According to r²SCAN+rVV10, BaHAt (P-6m2) has a computed band gap of 3.26 eV. According to DFT-r2SCAN, PdCu2H2 (I4/mmm) has a computed band gap of 0.00 eV. At the DFT-HSE06 level, LiCaAl3N4 (I41/a) shows a computed band gap of 4.27 eV. At the DFT-r2SCAN level, Hf3AlN (Cmcm) shows a computed band gap of 0.00 eV. According to r²SCAN+rVV10, KTaF6 (P42/mcm) has a computed band gap of 7.08 eV. At the r²SCAN+rVV10 level, Cs2GeCl4 (Cmcm) shows a computed band gap of 2.29 eV. According to DFT-HSE06, alpha-lithium magnesium nitride (F-43m) has a computed band gap of 3.53 eV. As measured, LiMgN (alloy, Fm-3m) has a band gap of 3.2 eV (photoacoustic spectroscopy). At the DD-r²SCANH level, Li3VO4 (Pmn21) shows a computed band gap of 7.57 eV. In experiments on it, the optical gap is 3.87 eV (single crystal, UV-visible transmission edge). According to r²SCAN+rVV10, KAu2Bi (Cmcm) has a computed band gap of 0.00 eV. According to DFT-HSE06, Ba4Ti3Si3O16 (Cm) has a computed band gap of 5.71 eV. At the DFT-HSE06 level, Cs2MgSnH6 (Fm-3m) shows a computed band gap of 0.58 eV. At the DFT-HSE06 level, LuSI (R-3m) shows a computed band gap of 3.26 eV. According to DFT-HSE06, MoRe3Al2B4 (Amm2) has a computed band gap of 0.00 eV. According to r²SCAN+rVV10, RhI3 (P-1) has a computed band gap of 0.70 eV. Experiment gives RhI3 (C2/m) an optical gap of 1.2 eV (powder). According to DFT-HSE06, SrUON2 (P4/mmm) has a computed band gap of 1.60 eV. According to DFT-HSE06, HgZn2F6 (P-31m) has a computed band gap of 4.06 eV. At the DFT-HSE06 level, KScSeS (P2/m) shows a computed band gap of 2.43 eV. At the DFT-r2SCAN level, LaZnBO4 (I-4) shows a computed band gap of 4.24 eV. At the DFT-PBEsol level, SrY3Mg2 (P6/mmm) shows a computed band gap of 0.00 eV. According to GW (G0W0 from r²SCAN), RbK2Au3Sb2 (R-3m) (start: r²SCAN) has a computed band gap of 1.58 eV. At the DFT-HSE06 level, orthorhombic bismuth tungstate (Pca21) shows a computed band gap of 3.36 eV. At the DFT-HSE06 level, thallium metaborate (P21) shows a computed band gap of 3.72 eV. According to GW (G0W0 from r²SCAN), fresnoite (Ba2TiSi2O8) has a computed band gap of 7.06 eV. According to DFT-HSE06, NaCdO(OH) (Cmcm) has a computed band gap of 1.71 eV. At the DFT-HSE06 level, TlSn2Cl5 (I4/mcm) shows a computed band gap of 3.75 eV. At the DFT-HSE06 level, NaNbN2 (I-42d) shows a computed band gap of 3.44 eV. According to DFT-HSE06, antimony trisulfide (Pnma) has a computed band gap of 1.75 eV. Measurements on Sb2S3 (orthorhombic, Pnma) find a band gap of 1.72 eV (298 K, direct). According to DFT-HSE06, cesium tetrachlorogallate (Pnma) has a computed band gap of 6.14 eV. At the r²SCAN+rVV10 level, gallium(I) sulfide (P-3m1) shows a computed band gap of 0.00 eV. At the DFT-HSE06 level, scandium oxybromide (P4/nmm) shows a computed band gap of 4.87 eV. At the DFT-HSE06 level, ordered Cs0.5Rb0.5Cl (P4/mmm) shows a computed band gap of 6.63 eV. According to DD-RSH-CAM with spin-orbit coupling, cadmium chloride (R-3m) has a computed band gap of 6.57 eV. In the lab, CdCl2 (R-3m) shows a band gap of 6.4 eV (single crystal, near-normal-incidence reflectance).